C18H20 (P-1): calculated and measured properties

Volume: calculated: r²SCAN+rVV10 8.48 Å³/atom | lab: 9.22 Å³/atom (291 K, diffraction)